DFT results

According to HSEsol, Y₂Zr₂O₇ (#227) (+1.2% uniaxial deformation along [001]) has a theoretical smallest direct gap of 4.391 eV.
Experiment gives SnO2 (P42/mnm) a band gap of 3.6 eV (300 K, optical). According to TASK, cubic SnO₂ (#205) has a theoretical smallest direct gap of 2.543 eV.
Experiment gives CdS (F-43m) a band gap of 2.4 eV (zincblende, 300 K, direct). At the DFT (LDA) level, zinc-blende CdS (F-43m) shows a theoretical smallest direct gap of 1.138 eV.
According to DFT-HSE06, Pb₃SnHgS₅ (#160) has a theoretical smallest direct gap of 0.828 eV.
According to HSE06+D3(BJ), C₅H₄N₂O₃S₂ (#2) (biaxially strained by -3.6% in the (001) plane) has a theoretical smallest direct gap of 3.187 eV.
At the B1WC level, BaCaCdP₂ (#36) (with the lattice vectors of BaCaZnP₂) shows a theoretical smallest direct gap of 1.867 eV.
At the BLYP level, Rb₂AuRhF₆ (#225) (with the lattice vectors of Rb₂AgRhF₆) shows a theoretical smallest direct gap of 0.725 eV.
At the DFT-HSE06 level, hexagonal SrNiO₃ (-3% uniaxial deformation along [11̄00]) shows a theoretical smallest direct gap of 3.298 eV, a hole mass (harmonic mean over directions) of 2.197 m_e, an energy relative to the unstrained cell of 5.808 meV/atom and a uniaxial stress, positive in tension of -5.303 GPa.
According to DFT-r2SCAN, ScGaAl₂O₆ (#164) (-3% uniaxial deformation along [0001]) has a theoretical smallest direct gap of 4.162 eV.
In experiments on BaNb2O6 (C2221), the band gap is 3.84 eV (powder, diffuse reflectance). According to TPSSh, BaNb₂O₆ (#51) has a theoretical smallest direct gap of 3.397 eV.
According to HSE06+D3, C₈H₈OSe₂ (#2) (at 0.5 gigapascals) has a theoretical smallest direct gap of 2.671 eV.
At the MS-B86bl level, CB4Cl6O (R3m) shows a theoretical smallest direct gap of 4.594 eV.
According to HSE06+D3, Sb₂AsS₂ (#12) (biaxially strained by +0.75% in the (001) plane) has a theoretical smallest direct gap of 0.788 eV, an energy relative to the unstrained cell of 0.571 meV/atom and a mean in-plane stress, positive in tension of 0.552 GPa.
According to DFT-r2SCAN, ordered Hf₀.₅Zr₀.₂₅Ti₀.₂₅O₂ (#111) (biaxially strained by -0.5% in the (001) plane) has a theoretical smallest direct gap of 3.898 eV.
At the DFT-HSE06 level, RaAg2SiS4 (I222) (+3.6% shear strain between [010] and [001]) shows a theoretical smallest direct gap of 2.732 eV, a hole mass (harmonic mean over directions) of 0.511 m_e, an energy relative to the unstrained cell of 1.429 meV/atom and a shear stress of 0.668 GPa.
According to DFT-HSE06, ordered Cd₀.₃₇₅Zn₀.₆₂₅S₀.₇₅Te₀.₂₅ (#156) (under biaxial strain of +1.6% in the (0001) plane, other dimensions fixed) has a theoretical smallest direct gap of 1.157 eV, an energy relative to the unstrained cell of 5.112 meV/atom and a mean in-plane stress, positive in tension of 2.042 GPa.
Measurements on TlPbI3 (Cmcm) find a band gap of 2.3 eV. At the GW (G0W0 from r2SCAN) level, TlPbI₃ (#62) shows a theoretical smallest direct gap of 3.441 eV.
According to HSE06+D3, BNH₅F (#36) has a theoretical smallest direct gap of 7.735 eV and a median energy of the optical transitions of 15.03 eV.
At the DFT-PBEsol level, Mg₂Zn₄Se₅Te (#8) (under biaxial strain of +2% in the (100) plane, other dimensions fixed) shows a theoretical smallest direct gap of 0.936 eV.
According to B3PW91, Ba₃As₂Bi (#189) has a theoretical smallest direct gap of 1.470 eV.
According to MVS, C₆H₈N₂O₂Te (#14) has a theoretical smallest direct gap of 2.246 eV.
In the lab, SrHfO3 (Pnma) shows a band gap of 6.1 eV (film, spectroscopic ellipsometry). According to r2SCAN0, tetragonal perovskite SrHfO₃ (+1.5% uniaxial deformation along [110]) has a theoretical smallest direct gap of 6.753 eV.
According to rev-vdW-DF2, Tl2PbBr4 (C2/m) has a theoretical smallest direct gap of 2.167 eV.
At the r2SCAN+rVV10 level, C₂₂H₁₂Se₄ (#2) shows a theoretical smallest direct gap of 1.749 eV.
In experiments on MgSiN2 (Pna21), the smallest direct gap is 6.35 eV (film, optical transmittance). According to DFT-HSE06, orthorhombic MgSiN₂ (#33) (at 2 gigapascals) has a theoretical smallest direct gap of 6.151 eV and a median energy of the optical transitions of 11.05 eV.
At the mTASK level, ordered PbSnSe₀.₂₅Te₁.₇₅ (#160) (at 3 gigapascals) shows a theoretical smallest direct gap of 0.748 eV.
At the DFT (LDA) level, C₄H₃BrN₂ (#14) shows a theoretical smallest direct gap of 3.063 eV.
At the DSH level, GaCl2 (Cm) shows a theoretical smallest direct gap of 5.800 eV.
At the DFT-r2SCAN level, ScAgHfS₄ (#74) shows a theoretical smallest direct gap of 0.960 eV.
According to DSH, GaCl₃ (#2) has a theoretical smallest direct gap of 7.705 eV and a median energy of the optical transitions of 13.23 eV.
At the revM11 level, SrZrO₃ (#63) shows a theoretical smallest direct gap of 10.85 eV.
At the DFT-r2SCAN level, Ga₅AlP₂As₄ (#25) ([010], [001] shear strain component = +5.4%) shows a theoretical smallest direct gap of 1.303 eV.